Calculated properties

At the r2SCAN+rVV10 level, BaGeS2 (space group P21/c, No. 14) (at 300 K) shows a lattice thermal conductivity κ_L of 0.95 W/m-K, a phonon thermal conductivity of the isotopically pure crystal of 0.96 W/m-K, a polycrystalline lattice thermal conductivity (100 nm grain size) of 0.84 W/m-K, a lattice thermal diffusivity of 0.65 mm²/s, a volumetric heat capacity at constant volume of 1.45 MJ/(m³ K) and a specific-heat-weighted anharmonic phonon linewidth in percent of frequency of 3.3. At the r2SCAN+U level, K2CoO2 (space group P21/c) (at 300 K) shows a lattice thermal conductivity κ_L of 1.5 W/m-K, a phonon thermal conductivity of the isotopically pure crystal of 1.5 W/m-K, a polycrystalline lattice thermal conductivity (100 nm grain size) of 1.3 W/m-K, a lattice thermal diffusivity of 0.77 mm²/s, a volumetric heat capacity at constant volume of 1.91 MJ/(m³ K) and a specific-heat-weighted anharmonic phonon linewidth in percent of frequency of 4.5. According to r²SCAN, ErKO2 (space group R-3m, No. 166) (at 300 K) has a lattice thermal conductivity κ_L of 10 W/m-K, a phonon thermal conductivity of the isotopically pure crystal of 10 W/m-K, a polycrystalline lattice thermal conductivity (100 nm grain size) of 6.9 W/m-K, a lattice thermal diffusivity of 4.4 mm²/s, a volumetric heat capacity at constant volume of 2.29 MJ/(m³ K) and a specific-heat-weighted anharmonic phonon linewidth in percent of frequency of 1.9. According to r²SCAN, CrYOTe2 (space group C2/m, No. 12) (at 300 K) (remark: metallic, and in good metals electrons carry most of the heat; the lattice part leaves out scattering by electrons, so may be too high) has a lattice thermal conductivity κ_L of 3.3 W/m-K, a phonon thermal conductivity of the isotopically pure crystal of 3.4 W/m-K, a polycrystalline lattice thermal conductivity (100 nm grain size) of 2.5 W/m-K, a lattice thermal diffusivity of 1.9 mm²/s, a volumetric heat capacity at constant volume of 1.76 MJ/(m³ K) and a specific-heat-weighted anharmonic phonon linewidth in percent of frequency of 1.7. According to r²SCAN, Zr3Y4O12 (space group P1, No. 1) (at 600 K) has an a-axis lattice thermal conductivity of 2.1 W/m-K, a lattice thermal conductivity along the b axis of 1.8 W/m-K and a lattice part of the thermal conductivity along c of 1.9 W/m-K. According to r2SCAN+U, CoGaB2O6 (space group R-3, No. 148) (at 600 K) has a lattice thermal conductivity κ_L of 13 W/m-K, a phonon thermal conductivity of the isotopically pure crystal of 13 W/m-K, a polycrystalline lattice thermal conductivity (100 nm grain size) of 8.9 W/m-K, a lattice thermal diffusivity of 3.1 mm²/s, a volumetric heat capacity at constant volume of 4.19 MJ/(m³ K) and a specific-heat-weighted anharmonic phonon linewidth in percent of frequency of 1.9. At the r²SCAN level, GdScO3 (space group R-3) (at 300 K) shows an a-axis lattice thermal conductivity of 6.8 W/m-K, a lattice thermal conductivity along the b axis of 6.8 W/m-K and a lattice part of the thermal conductivity along c of 6.8 W/m-K. Experiment gives GdScO3 (Pnma) a thermal conductivity of 3.5 W/(m K) (350 K, 3-omega). At the r2SCAN+rVV10 level, Mg2CdZn2Te5 (space group I-4m2) (at 300 K) shows a lattice thermal conductivity κ_L of 5.6 W/m-K, a phonon thermal conductivity of the isotopically pure crystal of 5.8 W/m-K, a polycrystalline lattice thermal conductivity (100 nm grain size) of 3.0 W/m-K, a lattice thermal diffusivity of 4.5 mm²/s, a volumetric heat capacity at constant volume of 1.26 MJ/(m³ K) and a specific-heat-weighted anharmonic phonon linewidth in percent of frequency of 1.2. At the r2SCAN+rVV10 level, copper indium selenide (space group I-42m, No. 121) (at 300 K) shows an a-axis lattice thermal conductivity of 2.8 W/m-K, a lattice thermal conductivity along the b axis of 2.8 W/m-K and a lattice part of the thermal conductivity along c of 0.78 W/m-K. As measured, CuInSe2 (I-42d) has a thermal conductivity of 3.7 W/(m K) (298 K). As measured, CuInSe2 (chalcopyrite, I-42d) has a thermal conductivity of 0.086 W/(cm K). At the r2SCAN+rVV10 level, orthorhombic inverse perovskite Sr3SiO (at 300 K) shows a lattice thermal conductivity κ_L of 2.8 W/m-K, a phonon thermal conductivity of the isotopically pure crystal of 2.8 W/m-K, a polycrystalline lattice thermal conductivity (100 nm grain size) of 2.2 W/m-K, a lattice thermal diffusivity of 1.8 mm²/s, a volumetric heat capacity at constant volume of 1.53 MJ/(m³ K) and a specific-heat-weighted anharmonic phonon linewidth in percent of frequency of 2.7. According to r²SCAN, HfHo2S5 (space group Pnma, No. 62) (at 600 K) has a lattice thermal conductivity κ_L of 1.6 W/m-K, a phonon thermal conductivity of the isotopically pure crystal of 1.7 W/m-K, a polycrystalline lattice thermal conductivity (100 nm grain size) of 1.3 W/m-K, a lattice thermal diffusivity of 0.81 mm²/s, a volumetric heat capacity at constant volume of 2.03 MJ/(m³ K) and a specific-heat-weighted anharmonic phonon linewidth in percent of frequency of 4.2. At the r2SCAN+U level, CrGeNbO6 (space group P42nm, No. 102) (at 300 K) shows an a-axis lattice thermal conductivity of 14 W/m-K, a lattice thermal conductivity along the b axis of 14 W/m-K and a lattice part of the thermal conductivity along c of 14 W/m-K.